HSE gives PbBeNa$_2$P$_2$ (P3m1, no. 156) (biaxially strained by -2% in the (0001) plane) a lattice parameter a of 3.727 Å, a lattice constant c of 10.56 Å, a density of 4.239 g/cm3, a mean NN distance of 2.568 Å, a shortest Pb nearest-neighbour distance of 2.597 Å and a distance from lead to the furthest atom in its first coordination sphere of 2.597 Å.

r²SCAN gives Bi$_2$UO$_6$ (P$\bar{3}$m1, no. 164) a lattice parameter a of 3.901 Å, a lattice constant c of 9.486 Å, a density of 9.989 g/cm3, a mean NN distance of 2.203 Å, a shortest U nearest-neighbour distance of 1.989 Å and a distance from uranium to the furthest atom in its first coordination sphere of 1.989 Å.

HSE predicts that CdSnMg$_2$Se$_4$ (C2/m, no. 12) (biaxially strained by -0.75% in the (010) plane) has a lattice parameter a of 13.29 Å, a cell parameter along the b axis of 4.030 Å, a lattice constant c of 6.856 Å, a density of 5.469 g/cm3, a mean NN distance of 2.767 Å and a shortest Se nearest-neighbour distance of 2.710 Å.

r²SCAN predicts that BaTi2O5 (C2/m) has a lattice parameter a of 16.97 Å, a cell parameter along the b axis of 3.892 Å, a lattice constant c of 9.514 Å, a density of 5.096 g/cm3, a mean NN distance of 1.980 Å and a lattice parameter β (conventional cell) of 103.1 deg. In the lab, BaTi2O5 (monoclinic, C2) shows a density of 5.2 g/cm³ (single crystal).

GGA-PBEsol gives Al$_5$CuCo$_4$ (P4/mmm, no. 123) a lattice parameter a of 2.820 Å, a lattice constant c of 14.53 Å, a density of 6.237 g/cm3 and a mean NN distance of 2.454 Å.

HSE gives GaRuCl$_6$ (R$\bar{3}$, no. 148) a lattice parameter a of 6.021 Å, a lattice constant c of 16.05 Å, a density of 3.791 g/cm3, a mean NN distance of 2.371 Å, a shortest Ga nearest-neighbour distance of 2.394 Å and a distance from gallium to the furthest atom in its first coordination sphere of 2.394 Å.

r²SCAN gives Nb$_3$W$_2$Ta$_3$ (Imm2, no. 44) (pressure: 12 GPa) a lattice parameter a of 3.200 Å, a cell parameter along the b axis of 4.571 Å, a lattice constant c of 18.12 Å, a density of 14.91 g/cm3, a mean NN distance of 2.751 Å and a shortest Ta nearest-neighbour distance of 2.772 Å.

r²SCAN predicts that In$_2$Sr$_3$O$_6$ (I4/mmm, no. 139) (biaxially strained by -1.5% in the (001) plane) has a lattice parameter a of 4.064 Å, a lattice constant c of 20.66 Å, a density of 5.727 g/cm3, a mean NN distance of 2.182 Å, a shortest O nearest-neighbour distance of 2.078 Å and a distance from oxygen to the furthest atom in its first coordination sphere of 2.080 Å.

GGA-PBEsol gives CaCo3CuB (P6/mmm) (-0.75% biaxial strain in the (0001) plane) a lattice parameter a of 4.955 Å, a lattice constant c of 6.846 Å, a density of 6.645 g/cm3, a mean NN distance of 2.225 Å, a shortest Ca nearest-neighbour distance of 2.849 Å and a distance from calcium to the furthest atom in its first coordination sphere of 3.423 Å.

r²SCAN gives Pt$_8$TaZr (Cmmm, no. 65) a lattice parameter a of 3.982 Å, a cell parameter along the b axis of 20.12 Å, a lattice constant c of 3.987 Å, a density of 19.06 g/cm3 and a mean NN distance of 2.805 Å.

r2SCAN+rVV10 predicts that ReTe$_2$Cl$_{12}$ (P$\bar{1}$, no. 2) (-1.2% [001] uniaxial strain) has a lattice parameter a of 6.471 Å, a cell parameter along the b axis of 6.903 Å, a lattice constant c of 10.43 Å, a density of 3.609 g/cm3, a mean NN distance of 2.344 Å and a shortest Re nearest-neighbour distance of 2.356 Å.

GGA-PBEsol gives BiScO$_3$ (Cc, no. 9) (pressure: 2.5 GPa) a lattice parameter a of 9.742 Å, a cell parameter along the b axis of 5.706 Å, a lattice constant c of 9.959 Å, a density of 7.627 g/cm3, a mean NN distance of 2.096 Å and a shortest Sc nearest-neighbour distance of 2.063 Å.

r²SCAN predicts that bilayer nickelate Ni$_2$La$_3$O$_6$ (biaxially strained by -1.2% in the (001) plane) has a lattice parameter a of 3.885 Å, a lattice constant c of 19.66 Å, a density of 7.054 g/cm3, a mean NN distance of 2.143 Å, a shortest La nearest-neighbour distance of 2.342 Å and a distance from lanthanum to the furthest atom in its first coordination sphere of 2.545 Å. In the lab, unstrained Ni2La3O6 (I4/mmm) shows a = 3.969, c = 19.315 Å (298 K, diffraction).

r²SCAN predicts that Pd$_3$BaGe (Imma, no. 74) has a lattice parameter a of 5.775 Å, a cell parameter along the b axis of 9.393 Å, a lattice constant c of 8.034 Å, a density of 8.066 g/cm3 and a mean NN distance of 2.635 Å.

GGA-PBEsol gives Al$_3$InN$_3$P (Cm, no. 8) a lattice parameter a of 12.58 Å, a cell parameter along the b axis of 3.318 Å, a lattice constant c of 6.422 Å, a density of 3.684 g/cm3, a mean NN distance of 1.952 Å and a lattice parameter β (conventional cell) of 115.3 deg.

r2SCAN+D3(BJ) gives C$_2$H$_2$Cl$_4$ (P2$_1$/c, no. 14) a lattice parameter a of 6.364 Å, a cell parameter along the b axis of 6.171 Å, a lattice constant c of 7.338 Å, a density of 2.010 g/cm3, a mean NN distance of 1.433 Å and a lattice parameter β (conventional cell) of 105.7 deg.

r2SCAN+rVV10 predicts that HgP2 (R3m) has a lattice parameter a of 3.263 Å, a lattice constant c of 22.24 Å, a density of 6.380 g/cm3 and a mean NN distance of 2.584 Å.

r²SCAN predicts that InNi$_8$Ca$_3$ (R3m, no. 160) (pressure: 5 GPa) has a lattice parameter a of 4.910 Å, a lattice constant c of 24.19 Å, a density of 6.951 g/cm3 and a mean NN distance of 2.573 Å.

GGA-PBEsol gives HgAg$_2$GeSe$_2$Te$_2$ (P1, no. 1) (P1-type order, 67% pairs of dissimilar atoms) a lattice parameter a of 6.161 Å, a cell parameter along the b axis of 6.143 Å, a lattice constant c of 7.400 Å, a density of 6.576 g/cm3 and a mean NN distance of 2.545 Å.

GGA-PBEsol predicts that NbCrCN (P4/mmm, no. 123) (biaxially strained by +1.6% in the (001) plane) has a lattice parameter a of 3.125 Å, a lattice constant c of 4.168 Å, a density of 6.975 g/cm3, a mean NN distance of 2.084 Å, a shortest C nearest-neighbour distance of 2.084 Å and a distance from carbon to the furthest atom in its first coordination sphere of 2.209 Å.

GGA-PBEsol predicts that wurtzite CdO (P6$_3$mc, no. 186) (-1% [11$\bar{2}$0] uniaxial strain) has a lattice parameter a of 3.638 Å, a lattice constant c of 5.698 Å, a density of 6.579 g/cm3, a mean NN distance of 2.187 Å, a shortest O nearest-neighbour distance of 2.187 Å and a distance from oxygen to the furthest atom in its first coordination sphere of 2.210 Å. In the lab, unstrained CdO (rock-salt, Fm-3m) shows a density of 8.2 g/cm³.

HSE gives AlZn$_3$ScO$_6$ (R3m, no. 160) a lattice parameter a of 3.230 Å, a lattice constant c of 41.23 Å, a density of 4.870 g/cm3, a mean NN distance of 1.952 Å, a shortest O nearest-neighbour distance of 1.865 Å and a distance from oxygen to the furthest atom in its first coordination sphere of 2.131 Å.

r²SCAN gives Hg$_6$S$_4$SeTe (P3m1, no. 156) (-2% [11$\bar{2}$0] uniaxial strain) a lattice parameter a of 4.313 Å, a lattice constant c of 21.25 Å, a density of 7.580 g/cm3, a mean NN distance of 2.595 Å, a shortest Se nearest-neighbour distance of 2.658 Å and a distance from selenium to the furthest atom in its first coordination sphere of 2.685 Å.

r²SCAN gives Ba3NbFe2S9 (P-3m1) (at 0.5 GPa) a lattice parameter a of 6.766 Å, a lattice constant c of 8.351 Å, a density of 4.539 g/cm3, a mean NN distance of 2.590 Å, a shortest Fe nearest-neighbour distance of 2.348 Å and a distance from iron to the furthest atom in its first coordination sphere of 2.422 Å.

HSE predicts that double perovskite TaLa$_2$LiO$_6$ (pressure: 12 GPa) has a lattice parameter a of 5.493 Å, a cell parameter along the b axis of 5.523 Å, a lattice constant c of 9.481 Å, a density of 7.936 g/cm3, a mean NN distance of 2.043 Å and a shortest Ta nearest-neighbour distance of 1.955 Å. Measurements on TaLa2LiO6 (P21/c) find a = 5.621, b = 5.776 Å (powder X-ray diffraction, on the paper's own axes).

r²SCAN predicts that SnInPd (P4mm, no. 99) (pressure: 4 GPa) has a lattice parameter a of 3.213 Å, a lattice constant c of 11.71 Å, a density of 9.336 g/cm3, a mean NN distance of 2.901 Å and a ⟨d⟩ from the Pd site to its 12 NNs of 2.966 Å.

GGA-PBEsol gives Mn1 Na2 Se4 Sn1 (I-4) a lattice parameter a of 6.831 Å, a lattice constant c of 9.643 Å, a density of 3.952 g/cm3, a mean NN distance of 2.589 Å, a shortest Se nearest-neighbour distance of 2.465 Å and a distance from selenium to the furthest atom in its first coordination sphere of 2.987 Å.

HSE gives Ag$_2$CaSrAsP (P$\bar{3}$m1, no. 164) (biaxially strained by +3% in the (0001) plane) a lattice parameter a of 4.580 Å, a lattice constant c of 15.77 Å, a density of 5.209 g/cm3, a mean NN distance of 2.852 Å, a shortest Sr nearest-neighbour distance of 3.330 Å and a distance from strontium to the furthest atom in its first coordination sphere of 3.421 Å.

r²SCAN predicts that InGe$_2$Te$_3$ (Immm, no. 71) (biaxially strained by +3% in the (001) plane) has a lattice parameter a of 4.416 Å, a cell parameter along the b axis of 6.187 Å, a lattice constant c of 12.67 Å, a density of 6.169 g/cm3, a mean NN distance of 3.023 Å and a shortest Ge nearest-neighbour distance of 2.999 Å.

r²SCAN predicts that ZnCu$_2$Au$_6$ (Fmmm, no. 69) has a lattice parameter a of 4.137 Å, a cell parameter along the b axis of 11.18 Å, a lattice constant c of 12.29 Å, a density of 16.06 g/cm3 and a mean NN distance of 2.670 Å.

r²SCAN gives ZnAuY$_4$ (P4/mmm, no. 123) a lattice parameter a of 3.570 Å, a lattice constant c of 12.65 Å, a density of 6.364 g/cm3, a mean NN distance of 3.071 Å, a shortest Zn nearest-neighbour distance of 3.058 Å and a distance from zinc to the furthest atom in its first coordination sphere of 3.058 Å.

GGA-PBEsol predicts that GaInY$_2$C$_2$O$_2$ (P3m1, no. 156) has a lattice parameter a of 3.521 Å, a lattice constant c of 10.74 Å, a density of 6.024 g/cm3 and a mean NN distance of 2.135 Å.